Simulation summary

In experiments on SnFCl (Pnma), the volume is 22.59 Å³/atom (diffraction). SnFCl (space group P4/nmm, No. 129) was studied in PET-OMat-S (machine-learned potential), where its volume equals 20.3 Å³ per atom. Mo3Rh (space group Pm-3n) was studied in PET-OMAD-S (machine-learned potential), where its volume equals 14.9 Å³ per atom. Within PET-OMat-S (machine-learned potential), VWAl (space group Cmcm) is found to have a volume of 14.8 Å³ per atom. Ca2GeS3 (space group P-3m1) was studied in MS1, where its volume equals 22.6 Å³ per atom. FrK4Br5 (space group Immm, No. 71) (+3.6% uniaxial deformation along [010]) was studied in r2SCAN+D3(BJ), where its volume equals 39.7 Å³ per atom. HfAuSn (space group F-43m, No. 216) was studied in HISS+SOC, where its volume equals 22.2 Å³ per atom. Within DFT (PBEsol), MnCoNiIn (space group F-43m, No. 216) is found to have a volume of 13.1 Å³ per atom. B2Se3 (space group Cmc21, No. 36) was studied in r2SCAN meta-GGA, where its volume equals 17.4 Å³ per atom. Within HSE06 hybrid DFT, SnGe3RuP4 (space group P1, No. 1) is found to have a volume of 18.9 Å³ per atom. Within rMS-RPBEl, MnBi2O6 (space group P-31m, No. 162) (remark: not the ground state) is found to have a volume of 12.9 Å³ per atom. NbV2C (space group Cmcm, No. 63) was studied in SevenNet-l3i5 (machine-learned potential), where its volume equals 11.7 Å³ per atom. Within r2SCAN+rVV10, ZrRhNiGa (space group F-43m, No. 216) is found to have a volume of 14.8 Å³ per atom. As measured, GeSe (Pnma) has a volume of 22.91 Å³/atom (diffraction). GeSe (space group Pmmn, No. 59) was studied in r2SCAN+rVV10, where its volume equals 22.5 Å³ per atom. La2PSb (space group P4/mmm, No. 123) was studied in TM, where its volume equals 30.7 Å³ per atom. Within r2SCAN meta-GGA, RbPbSbCl6 (space group P312, No. 149) is found to have a volume of 35.7 Å³ per atom. InGa3P2As2 (space group P3m1) (at 4 GPa) was studied in GFN1-xTB (tight binding), where its volume equals 22.4 Å³ per atom.